[PBE] Nb6PtAu in Pm-3, no. 200, (001) biaxial strain, ε = -1.6%: computed bandgap = 0.0 eV
[PET-OMat-S+D3(BJ) (machine-learned potential)] InGa2Al3As6 in Cm, -1.5% biaxial strain in the (001) plane: V/N = 23 Å^3/atom
[rev-vdW-DF2] SnPb2Se2Te in P3m1 (remark: doubtful: the gap is so narrow that the bands may be inverted): directionally averaged hole effective mass (harmonic mean) = 0.090 mₑ
[r2SCAN] La2FeAlO6 in Fm-3m, no. 225: a = 7.706 Å, mass density = 6.627 g cm⁻³, ⟨d_NN⟩ = 2.056 Å, shortest O–neighbor distance in the first coordination shell = 1.876 Å, longest O–X distance (X = first-shell neighbor) = 1.977 Å
[PBE+D3(BJ)] spinel Si3N4 (remark: doubtful: it includes the strain energy of another functional's geometry): total-energy difference E − E_P31c = 76.06 meV/atom
[PET-OMat-S (machine-learned potential)] YPtSb in F-43m, no. 216, (001) biaxial strain, ε = +2% (remark: without LO-TO splitting): highest Γ-point phonon frequency = 178 cm-1
[MACE-MPA-0 (machine-learned potential)] TiO2 in P3221: V/N = 20 Å^3/atom [experiment: TiO2 (P42/mnm): volume = 10.39 Å³/atom (300 K, diffraction)]
[PBE] BaSrTi2O6 in P4/mmm: heat of formation = -3.1 eV atom⁻¹